Calculations on BiRuO5 (space group P1, No. 1) with r2SCAN+rVV10 yield a largest atomic moment of 0.43 μB, a magnetisation of 0.00 T and a lead of parallel spins over the best other order of -2 meV per magnetic atom. With r2SCAN+U, we obtain for ZnNiSi2O6 (space group C2/c, No. 15) a largest atomic moment of 1.72 μB, a magnetisation of 0.00 T and a lead of parallel spins over the best other order of -1 meV per magnetic atom. Calculations on VO2(B) with r2SCAN+U yield a largest atomic moment of 1.05 μB, a magnetisation of 0.34 T, a size of the spin polarisation at Fermi level of 100 % and a lead of parallel spins over the best other order of 7 meV per magnetic atom. Calculations on Cu2SeBr (space group I-42d, No. 122) with DFT-HSE06 yield a largest atomic moment of 0.26 μB and a magnetisation of 0.13 T. Calculations on ScHf3Co8 (space group R3m, No. 160) with DFT-r2SCAN yield a largest atomic moment of 1.38 μB, a magnetisation of 0.58 T, a size of the spin polarisation at Fermi level of 20 % and a lead of parallel spins over the best other order of 60 meV per magnetic atom. With r2SCAN+U, we obtain for Ruddlesden-Popper Sr3Fe2O6 a largest atomic moment of 3.73 μB, a magnetisation of 0.00 T and a lead of parallel spins over the best other order of -202.5 meV per magnetic atom. With r2SCAN+U, we obtain for Li2NiMnTi2O8 (space group C2/m, No. 12) a largest atomic moment of 2.63 μB, a magnetisation of 0.00 T and a lead of parallel spins over the best other order of -22 meV per magnetic atom. Calculations on ThBi (space group Pm-3m) with DFT-r2SCAN yield a largest atomic moment of 0.41 μB, a magnetisation of 0.15 T, a size of the spin polarisation at Fermi level of 3 % and a lead of parallel spins over the best other order of 34 meV per magnetic atom. With DFT-r2SCAN, we obtain for V4WCr (space group Cmmm) a largest atomic moment of 1.71 μB, a magnetisation of 0.00 T, a size of the spin polarisation at Fermi level of 0.00 % and a lead of parallel spins over the best other order of -18 meV per magnetic atom. With DFT-r2SCAN, we obtain for Mn2SiO4 (space group Pnma, No. 62) a largest atomic moment of 4.21 μB, a magnetisation of 0.00 T and a lead of parallel spins over the best other order of -38 meV per magnetic atom. In experiments on Mn2SiO4 (Pnma), the ordered moment is 4.33 μB (tephroite, single crystal, for Mn, 20 K, M2 site, antiferromagnetic component, in applied magnetic field, polarized neutron diffraction). With DFT-r2SCAN, we obtain for V6CrGe (space group Pm-3) a largest atomic moment of 1.86 μB, a magnetisation of 0.01 T, a size of the spin polarisation at Fermi level of 22 % and a lead of parallel spins over the best other order of 95 meV per magnetic atom. With DFT-r2SCAN, we obtain for Ti2NbO6 (space group P-31m, No. 162) a largest atomic moment of 0.25 μB, a magnetisation of 0.12 T, a size of the spin polarisation at Fermi level of 91 % and a lead of parallel spins over the best other order of 10 meV per magnetic atom. With DFT-HSE06, we obtain for MgV2O5 (space group Cmcm, No. 63) a largest atomic moment of 0.69 μB, a magnetisation of 0.00 T and a lead of parallel spins over the best other order of -7 meV per magnetic atom. Calculations on VCr8 (space group I4/mmm, No. 139) with DFT-r2SCAN yield a largest atomic moment of 2.47 μB, a magnetisation of 0.00 T, a size of the spin polarisation at Fermi level of 0.00 % and a lead of parallel spins over the best other order of -191 meV per magnetic atom. Calculations on FeCrTeO6 (space group P42nm, No. 102) with DFT-r2SCAN yield a largest atomic moment of 3.90 μB, a magnetisation of 0.24 T and a lead of parallel spins over the best other order of -75 meV per magnetic atom. Calculations on Ba3ZnO (space group Pm-3m, No. 221) with DFT-r2SCAN yield a largest atomic moment of 0.37 μB, a magnetisation of 0.00 T, a size of the spin polarisation at Fermi level of 0.00 % and a lead of parallel spins over the best other order of -35 meV per magnetic atom. Calculations on Fe7Ge5O18 (space group P1, No. 1) with r2SCAN+U+rVV10 (remark: the magnetic order is undecided) yield a largest atomic moment of 3.91 μB, a magnetisation of 0.15 T and a lead of parallel spins over the best other order of -53 meV per magnetic atom. Calculations on MnAu3Al (space group P21/m, No. 11) with DFT-r2SCAN yield a largest atomic moment of 4.14 μB, a magnetisation of 0.00 T, a size of the spin polarisation at Fermi level of 0.00 % and a lead of parallel spins over the best other order of -16 meV per magnetic atom. With r2SCAN+U, we obtain for CaMnSi2O6 (space group C2/c) a largest atomic moment of 4.22 μB, a magnetisation of 0.00 T and a lead of parallel spins over the best other order of -9 meV per magnetic atom. Calculations on ZnAlCrO4 (space group P4122) with r2SCAN+U yield a largest atomic moment of 2.44 μB, a magnetisation of 0.00 T and a lead of parallel spins over the best other order of -16 meV per magnetic atom. Calculations on Mn3Pt (space group P63/mmc, No. 194) with DFT-r2SCAN yield a largest atomic moment of 3.95 μB, a magnetisation of 0.73 T, a size of the spin polarisation at Fermi level of 22 % and a lead of parallel spins over the best other order of -209 meV per magnetic atom. Measurements on Mn3Pt (Cu3Au type, Pm-3m) find an ordered moment of 3 μB (for Mn, 77 K, atomically ordered). With DFT-r2SCAN, we obtain for Mn3Fe5 (space group Cmmm, No. 65) a largest atomic moment of 3.41 μB, a magnetisation of 1.87 T, a size of the spin polarisation at Fermi level of 55 % and a lead of parallel spins over the best other order of -79 meV per magnetic atom. With r2SCAN+U, we obtain for Sr4Mn3O10 (space group Cmce, No. 64) a largest atomic moment of 2.53 μB, a magnetisation of 0.00 T and a lead of parallel spins over the best other order of -23 meV per magnetic atom. With DFT-r2SCAN, we obtain for Pu2Si3 (space group Fmmm, No. 69) a largest atomic moment of 4.91 μB, a magnetisation of 0.00 T, a size of the spin polarisation at Fermi level of 0.00 % and a lead of parallel spins over the best other order of -6 meV per magnetic atom. With r2SCAN+U, we obtain for zircon-type TbCrO4 (remark: 4f moments left out) a largest atomic moment of 0.80 μB, a magnetisation of 0.15 T and a lead of parallel spins over the best other order of 5 meV per magnetic atom. In experiments on TbCrO4 (I41/a), the ordered moment is 8.97 μB (for Tb, 2 K, neutron powder diffraction). With DFT-HSE06, we obtain for KMnF4 (space group P4/mmm, No. 123) a largest atomic moment of 3.25 μB, a magnetisation of 0.00 T and a lead of parallel spins over the best other order of -15 meV per magnetic atom. Experimentally, KMnF4 (P21/c) has an ordered moment of 2.83 μB (for Mn, 1.5 K, neutron powder diffraction). Calculations on Sc3HfO (space group P4/mmm, No. 123) with r2SCAN+rVV10 yield a largest atomic moment of 0.91 μB, a magnetisation of 0.00 T, a size of the spin polarisation at Fermi level of 0.00 % and a lead of parallel spins over the best other order of -63 meV per magnetic atom. Calculations on V2FeB2 (space group P4/mbm, No. 127) with DFT-r2SCAN yield a largest atomic moment of 2.11 μB, a magnetisation of 0.00 T, a size of the spin polarisation at Fermi level of 0.00 % and a lead of parallel spins over the best other order of -44 meV per magnetic atom. With DFT-r2SCAN, we obtain for Sc3CrO6 (space group R-3, No. 148) (remark: the magnetic order is undecided) a largest atomic moment of 2.43 μB, a magnetisation of 0.00 T and a lead of parallel spins over the best other order of -1 meV per magnetic atom. With DFT-r2SCAN, we obtain for Nb6AlSb (space group Pm-3, No. 200) (remark: the magnetic order is undecided) a largest atomic moment of 0.11 μB, a magnetisation of 0.10 T, a size of the spin polarisation at Fermi level of 16 % and a lead of parallel spins over the best other order of 3 meV per magnetic atom. Calculations on Li4Ni3Ti3O7(TeO6)(TeO3) (space group Cm) with DFT-r2SCAN yield a largest atomic moment of 1.62 μB, a magnetisation of 0.00 T and a lead of parallel spins over the best other order of -7 meV per magnetic atom. Calculations on laihunite (Fe3Si2O8) with DFT-r2SCAN yield a largest atomic moment of 3.79 μB, a magnetisation of 0.00 T and a lead of parallel spins over the best other order of -83 meV per magnetic atom.